Simulation summary

Q: What does GGA-PBEsol give for FeCoPtNi (space group Pmmm) (biaxially strained by +2% in the (001) plane)?
A: The net spin moment is 1.4 μB/atom.
In experiments on unstrained FeCoPtNi (alloy, Fm-3m), the saturation moment per atom is 1.452 μB (50 K, isothermal magnetization).